Calculated properties

## BiHf2N (P6_3/mmc, No. 194)
DFT-r2SCAN results
DOS within ~0.2 eV of EF: 0.399 states/eV per atom

## CuTaTi (P4/nmm, No. 129)
WC results
DOS within ~0.2 eV of EF: 0.948 states/eV per atom

## AuRb2Cs3Sb2 (R-3m, No. 166)
SevenNet-0+D3(BJ) (machine-learned potential) results
frequency of the lowest Γ-point optical mode (negative values denote imaginary frequencies): 28.45 cm^-1

## CaSrSb2O4Cl2 (Amm2, No. 38)
optB86b-vdW results
mean atomic volume: 17.9 Å^3/atom

## CdSrSi (P6_3/mmc, No. 194), in the SrZnSi lattice
DFT-r2SCAN results
remark: without LO-TO splitting
ω_max(Γ): 351 cm^-1

## ordered LiSe0.75S0.25 (P3m1, No. 156), +5.4% shear deformation between [0001] and [11-20]
DFT (LDA) results
remark: without LO-TO splitting
ω_max(Γ): 364 cm^-1

## IrDySi3 (I4mm, No. 107)
SevenNet-0 (machine-learned potential) results
remark: without LO-TO splitting
ω_max(Γ): 395 cm^-1

## Zn4Cu6VTa (I4/mmm, No. 139), at 10 gigapascals
DFT-PBEsol results
remark: without LO-TO splitting
ω_max(Γ): 307 cm^-1

## hexagonal molybdenum phosphide, uniaxial [1-100] strain of +2.4%
DFT-HSE06 results
remark: without LO-TO splitting
ω_max(Γ): 420 cm^-1
experiment: unstrained MoP (P-6m2): highest zone-centre phonon = 409 cm⁻¹ (single crystal, Raman at room temperature)

## SnMg4SiO8 (F-43m, No. 216)
DFT-r2SCAN results
heat of formation: -2.77 eV/atom

## AgCo3Ru2 (P4/mmm, No. 123)
r2SCAN+SOC results
highest spin moment of any atom: 1.910 μ_B
maximum absolute m_orb over all atomic sites: 0.077 μ_B

## CdHgSTe (Pmm2)
DFT-HSE06 results
frequency of the lowest Γ-point optical mode (negative values denote imaginary frequencies): 24.62 cm^-1

## Cu2Nb (P6/mmm, No. 191)
DFT-PBEsol results
remark: doubtful
phonon-induced electrical resistivity parallel to the basal plane at 300 K: 29.79 μΩ·cm

## InMnAgSe3 (P1, No. 1)
PET-OMat-S (machine-learned potential) results
polycrystalline shear modulus in the Voigt-Reuss-Hill approximation: 12.09 GPa
VRH Young's modulus: 33.28 GPa
highest zone-center phonon frequency of the computed cell: 217.8 cm^-1
VRH Poisson's ratio: 0.376
longitudinal acoustic velocity (polycrystalline average): 3.445 km/s
transverse sound velocity vt of the polycrystalline aggregate: 1.534 km/s

## Cd3MgSeTe3 (P3m1, No. 156), uniaxial [11-20] strain of +1.5%
DFT-PBEsol results
mean atomic volume: 32.6 Å^3/atom

## AuCuLaGe2 (I-4m2, No. 119)
WC results
heat of formation: -0.62 eV/atom

## In2AuAgZr8 (C2/m, No. 12), (001) biaxial strain, ε = +2%
HISS+SOC results
DOS within ~0.4 eV of EF: 0.751 states/eV per atom
average in-plane stress (tensile positive): -1.907 GPa

## Bi2Sr3S4Te2 (R-3m, No. 166)
rVV10 results
frequency of the lowest Γ-point optical mode (negative values denote imaginary frequencies): 22.42 cm^-1

## ordered Ga1.5In0.5S3 (R3, No. 146)
SCAN+rVV10 results
hole effective mass mh* harmonically averaged over directions: 0.605 m_e

## Ni4PtMn (Cmmm, No. 65), uniaxial [100] strain of -1.5%
DFT-r2SCAN results
frequency of the lowest Γ-point optical mode (negative values denote imaginary frequencies): 131.5 cm^-1

## HgN2 (C2/m, No. 12)
AM05 results
electron band mass: 0.17 m_e

## Al2In4PAs5 (P3m1, No. 156)
DFT-r2SCAN results
lattice parameter a: 4.181 angstrom
cell length c: 20.68 angstrom
density ρ: 4.876 g/cm3
nearest-neighbor distance averaged over all atoms: 2.525 angstrom

## PtIr3Mo2W2 (Cmm2, No. 35)
PET-OMat-S (machine-learned potential) results
polycrystalline shear modulus in the Voigt-Reuss-Hill approximation: 159.7 GPa
VRH Young's modulus: 407.2 GPa
VRH Poisson's ratio: 0.275
longitudinal acoustic velocity (polycrystalline average): 5.308 km/s
transverse sound velocity vt of the polycrystalline aggregate: 2.958 km/s
Debye temperature (elastic): 396.4 K

## ordered Mg0.5Zn0.5Se (I-42d, No. 122)
PBEsol+D3 results
calculated VBM–CBM gap: 2.16 eV